Computed values

| crystal | symmetry | case | method | remark | result | expt. |
|---|---|---|---|---|---|---|
| MgUHf22O24N16 | P1 | (02-1) surface | DFT-r2SCAN | - | surface energy 1.21 J/m2 | - |
| BaLa2In2O7 | P42/mnm | - | DFT-HSE06 | - | calculated least direct gap 4.10 eV; calculated band gap with spin-orbit coupling 4.10 eV; density 6.89 g/cm³; energy above competing phases -1 meV/atom | - |
| trigonal Cs₂Au | P3̄m1 | - | r²SCAN+rVV10 | the magnetic order is undecided | net magnetic moment 0.15 μB/atom | - |
| tetragonal Ba₈SnO₆(100) surface | I4/mmm | - | DFT-r2SCAN | - | adsorption energy of whole CH4 in r2SCAN -0.17 eV | - |
| BaHf6N8 | Pmm2 | - | r²SCAN+rVV10 | - | net magnetic moment 0.00 μB/atom | - |
| β-AgGaO₂ | - | - | DFT-r2SCAN | - | electronic permittivity by r2SCAN 4.77 | - |
| hexagonal Mg₂InN | P6₃/mmc | - | r²SCAN+rVV10 | - | volume 16.8 Å³/atom | - |
| apatite Ca₅(PO₄)₃F | - | - | DFT-r2SCAN | - | shear modulus 45 GPa; Young's modulus 116 GPa | shear modulus 46.6 GPa (fluorapatite, isotropic polycrystal average), Young's modulus 120 GPa (apatite, powder, natural mineral, isotropic compact, extrapolated from high pressure to full density, ultrasonic wave propagation) |
| hexagonal RbIrO₃ | P6₃/mmc | - | DFT-r2SCAN | - | calculated band gap 0.00 eV | - |
| orthorhombic La₂SiO₄Te | Pbcm | Ca substituting for La | the study of a defect (r²SCAN, against HSE06's band edges, with one trapped carrier's self-interaction removed) | - | defect's formation energy in mid-gap, under the growth that favours it -0.56 eV; peak energy of the acceptor's emission 1.88 eV | - |
| triclinic Cs₄TaAsS₃ | P1̄ | - | HSE06+D3 | - | calculated band gap 2.69 eV | - |
| orthorhombic Mg₁₁Hg₄SnTe₁₆ | C222 | non-spin-polarized | HSEsol | - | formation energy -0.74 eV/atom | - |
| tetragonal CaMoTeO₆ | P4̄2₁m | - | DFT-r2SCAN | - | density 4.60 g/cm³; energy above competing phases 55 meV/atom; cohesive energy 5.14 eV/atom | - |
| tetragonal La₃Th₂Ti₂N₈ | I4/mmm | - | DFT-r2SCAN | - | formation energy -1.68 eV/atom | - |
| monoclinic Cu₁₃NiO₈ | Cm | - | DFT-r2SCAN | - | bulk modulus 79 GPa | - |
| OsIr2 | Immm | (031) surface | DFT-r2SCAN | - | surface energy 2.75 J/m2 | - |
| trigonal Ba₂Ir | P3̄m1 | - | r²SCAN+rVV10 | the magnetic order is undecided | net magnetic moment 0.04 μB/atom | - |
| cubic Ag₂As₂O₇ | Fd3̄m | - | DFT-r2SCAN | - | shear modulus 84 GPa; Young's modulus 222 GPa | - |
| hexagonal BaGa₄O₇ | P6₃/m | - | DFT-r2SCAN | - | volume 12.8 Å³/atom | - |
| monoclinic GdH₉C₆O₉ | P2₁ | - | DFT-HSE06 | - | calculated least direct gap 6.41 eV | - |
| tetragonal ThSiS₄(100) surface | I4̄2d | - | DFT-PBEsol | - | ionization energy 6.30 eV | - |
| D03 Fe₃Ge | - | - | DFT-r2SCAN | - | largest atomic moment 2.71 μB; magnetisation 1.76 T; size of the spin polarisation at Fermi level 47 %; lead of parallel spins over the best other order 96 meV per magnetic atom | saturation moment per atom 1.323 μB (saturation magnetisation); Fe3Ge (Pm-3m): ordered moment 2.2 μB (for Fe, by magnetisation measurements) |
| orthorhombic CaLaIrSn | Pnma | - | DFT-r2SCAN | the magnetic order is undecided | net magnetic moment 0.20 μB/atom | - |
| Nd4TeSe5 | I-4 | - | DFT-HSE06 | 4f levels left out | calculated least direct gap 1.72 eV | - |